According to DD-RSH-CAM, C31H27NO [P1] (+1.2% biaxial strain in the (100) plane) has a calculated energy band gap of 4.3 eV.
At the DFT-HSE06 level, D022 TaPd3 [I4/mmm] shows a calculated energy band gap of 0.0 eV.
At the WC level, RhBiSe [P2_13] (at 1.5 GPa) shows a calculated energy band gap of 0.3 eV.
According to GW (G0W0 from HSE06), scheelite SrWO4 (+4.5% shear strain between [001] and [100]) has a calculated energy band gap of 7.1 eV.
According to DFT-HSE06, HfW2Se4Te2 [P3m1] has a calculated energy band gap of 0.0 eV.
According to BEEF-vdW, RuPt3 [P4/nmm] (at 2.5 GPa) has a calculated energy band gap of 0.0 eV.
Experiment gives Cu2InGaTe4 (alloy, I-42d) a band gap of 1.27 eV (film, optical absorption). According to DFT-HSE06, Cu2InGaTe4 [Fmm2] has a calculated energy band gap of 0.8 eV.
At the DFT-HSE06 level, ZnSnSe [R3m] shows a calculated energy band gap of 0.0 eV.